DFT results

## F<sub>3</sub>Mo (R-3c, #167)
r²SCAN+U results
average volume per atom: 14.2 Å3/atom
experiment: volume 14.10 Å³/atom (diffraction)

## Hf<sub>3</sub>InN (Cmcm, #63)
r²SCAN results
average volume per atom: 17.7 Å3/atom

## Pb<sub>2</sub>Pt (Fm-3m, #225)
r²SCAN results
average volume per atom: 25.7 Å3/atom

## orthorhombic K<sub>3</sub>S<sub>4</sub>Sb
r²SCAN results
average volume per atom: 29.4 Å3/atom
experiment: volume 29.12 Å³/atom (diffraction)

## orthorhombic LiO<sub>2</sub>
r²SCAN results
average volume per atom: 8.9 Å3/atom
experiment: volume 9.61 Å³/atom (diffraction)

## BeCd<sub>4</sub>Te<sub>5</sub> (I-4, #82)
HSE results
average volume per atom: 32.2 Å3/atom

## B<sub>4</sub>Ru (Pmmn, #59)
r²SCAN results
average volume per atom: 8.1 Å3/atom

## Cu<sub>2</sub>GaInTe<sub>4</sub> (I-4, #82)
r²SCAN results
average volume per atom: 28.8 Å3/atom

## Ba3Ag3Zn (Cmcm)
r²SCAN results
average volume per atom: 31.9 Å3/atom

## O<sub>3</sub>ScY (Ibca, #73)
r²SCAN results
average volume per atom: 13.4 Å3/atom

## Ag<sub>2</sub>Se (Pnma, #62)
HSE results
average volume per atom: 20.7 Å3/atom
experiment: Ag2Se (P212121): volume 19.86 Å³/atom (290 K, diffraction)

## Ba2YbSbO6 (Fm-3m)
r²SCAN results
average volume per atom: 14.7 Å3/atom
experiment: volume 14.65 Å³/atom (diffraction)

## HoMg2Co9 (R-3m)
r²SCAN results
average volume per atom: 13.4 Å3/atom

## CNNaO (R3m, #160)
HSE06+D3 results
average volume per atom: 13.7 Å3/atom
experiment: volume 13.93 Å³/atom (diffraction)

## C<sub>2</sub>VW<sub>2</sub> (R-3m, #166)
r²SCAN results
average volume per atom: 11.0 Å3/atom

## Fe5Rh4Ge (C2/m)
r²SCAN results
average volume per atom: 13.1 Å3/atom

## Ge<sub>2</sub>Hf<sub>5</sub>Sb<sub>2</sub> (Cmce, #64)
r²SCAN results
average volume per atom: 20.6 Å3/atom

## LuCuIn (P-62m)
r²SCAN+rVV10 results
average volume per atom: 19.6 Å3/atom

## Pb<sub>5</sub>S<sub>17</sub>Sb<sub>8</sub> (C2/c, #15)
r²SCAN+rVV10 results
average volume per atom: 25.7 Å3/atom
experiment: volume 25.46 Å³/atom (diffraction)

## CGaNb<sub>3</sub> (Cmcm, #63)
r²SCAN results
average volume per atom: 14.9 Å3/atom

## Mg3BiSb (P21/m)
HSE results
average volume per atom: 26.9 Å3/atom

## Pt<sub>3</sub>Se<sub>2</sub> (R32, #155)
r²SCAN results
average volume per atom: 18.8 Å3/atom

## Bi<sub>2</sub>Sc<sub>3</sub>Se (Immm, #71)
r²SCAN results
average volume per atom: 24.9 Å3/atom

## In<sub>2</sub>S<sub>3</sub> (R-3m, #166)
HSE06+D3 results
average volume per atom: 21.4 Å3/atom
experiment: In2S3 (R-3c): volume 21.83 Å³/atom (diffraction)